Benchmark for C18H6F18N2 (P-1)

Volume
- calculated, r²SCAN+rVV10: 10.36 Å³/atom
- expt.: 11.07 Å³/atom (100 K, diffraction)